Crystal  Space group  Case  Method  Remark  Result  lab value
HfZr6TiN8  P2/m  -  DFT (PBEsol)  -  lattice parameter along the a axis 5.520 Å; b 3.185 Å; c 10.59 Å; mass per unit volume 8.022 g cm⁻³; mean nearest-neighbour distance 2.236 Å; β angle of the conventional unit cell 99.93 °  -
Mo₂SeTe₃  P3m1, trigonal  under biaxial strain of +1.2% in the (0001) plane  HSE06@PBE  -  calculated energy gap 0.95 eV  -
TaNb2N3  Immm  -  r2SCAN meta-GGA  -  electronic DOS in a window of about ±0.2 eV centered on the Fermi energy 0.446 states/eV per atom  -
CuAlHfTiO₆  R3, rhombohedral  -  r2SCAN meta-GGA  -  mean atomic volume 10.3 Å^3/atom  -
trigonal Se  P3₂21, trigonal  external pressure of 2 GPa  r²SCAN+D3(BJ)  -  mean atomic volume 24.4 Å^3/atom  Se (P3121) at ambient pressure: volume 27.26 Å³/atom (diffraction)
monoclinic AlNbO₄  -  [100] axis strained by +1%, remaining dimensions unchanged  DFT (PBE)  -  mean nearest-neighbour distance 1.874 Å; d_min(Al–first shell) 1.871 Å; longest Al bond length in the first coordination shell 1.995 Å  -
HfSn₂SiO₈  Cmm2, orthorhombic  -  DFT (PBEsol)  -  lattice parameter along the a axis 6.555 Å; b 6.570 Å; c 6.173 Å; mass per unit volume 7.145 g cm⁻³; mean nearest-neighbour distance 1.909 Å  -
NaCuH₂S₂  Pccm, orthorhombic  under biaxial strain of -1% in the (010) plane  DFT (PBE)  doubtful  mh* (harmonic average over directions) 1.436 m₀  -
SiSn  P6₃mc, hexagonal  under uniaxial strain of -1% in the [11̄00] direction  DFT (PBE)  -  E_strained − E_unstrained 0.884 meV/atom; σ (uniaxial, tension positive) -1.006 GPa  -
GaB₃N₂As₂  R3m, rhombohedral  -  PET-OMat-S (machine-learned potential)  -  formation energy from the elements 0.00 eV per atom  -
In3GaPAs3  Pmm2  +1.5% uniaxial strain along [100]  LAK  -  E_strained − E_unstrained 1.641 meV/atom; σ (uniaxial, tension positive) 1.337 GPa  -
GeZnSeTe  P-6m2  -  DFT-LDA  -  mean atomic volume 27.9 Å^3/atom  -
HfZrTi₂N₄  Pmm2, orthorhombic  -  DFT (PBEsol)  -  electronic DOS in a window of about ±0.2 eV centered on the Fermi energy 0.273 states/eV per atom  -
CoNi₂Cu  R3m, rhombohedral  under uniaxial strain of -2.4% in the [112̄0] direction  PET-OMat-S (machine-learned potential)  -  mean atomic volume 10.9 Å^3/atom  -
Ti₄Cr₂CN  P3̄m1, trigonal  -  TPSS  -  calculated energy gap 0.00 eV  -
NbMnCoIn  F4̄3m, cubic  -  SevenNet-l3i5 (machine-learned potential)  -  lowest optical phonon frequency at Γ (imaginary shown as negative) 129.1 1/cm  -
Ru₂Cu₃Al₃  P6̄m2, hexagonal  -  SevenNet-l3i5 (machine-learned potential)  -  GH 19.18 GPa; E_VRH 54.74 GPa; elastic tensor component C11 175.9 GPa; elastic tensor component C12 126.7 GPa; elastic tensor component C13 77.65 GPa; elastic tensor component C33 209.9 GPa  -
BaPbSn₂O₆  P4/mmm, tetragonal  -  MACE-MPA-0 (machine-learned potential)  -  GH 79.01 GPa; E_VRH 198.8 GPa; elastic tensor component C11 241.8 GPa; elastic tensor component C12 85.86 GPa; elastic tensor component C13 82.47 GPa; elastic tensor component C33 248.3 GPa  -
HfH₂  I4/mmm, tetragonal  lattice parameters set to TiH₂ values  DFT (PBE)  -  lowest optical phonon frequency at Γ (imaginary shown as negative) 1385 1/cm  -
GeSnO₄  F4̄3m, cubic  -  r2SCAN meta-GGA  doubtful: it includes the strain energy of another functional's geometry  formation energy from the elements -1.49 eV per atom  -
In₄Ga₄SSe₇  Pm, monoclinic  -  PET-MAD-S 1.6+D3(BJ) (machine-learned potential)  -  bulk modulus 32 GPa  -
SiC  P-6m2  -  PET-OMat-S (machine-learned potential)  -  formation energy from the elements 1.05 eV per atom  SiC (phase not stated): formation enthalpy -15 kcal/mol (298 K)
La₂Pd₂Pb  P4/mbm, tetragonal  -  DFT (PBE)  doubtful: it includes the strain energy of another functional's geometry  formation energy from the elements -0.81 eV per atom  -
GeHf2O6  C222  +2% biaxial strain in the (100) plane  DFT (PBE)  -  lattice parameter along the a axis 5.906 Å; b 10.39 Å; c 6.701 Å; mass per unit volume 4.243 g cm⁻³; mean nearest-neighbour distance 1.857 Å; d_min(Ge–first shell) 1.776 Å  -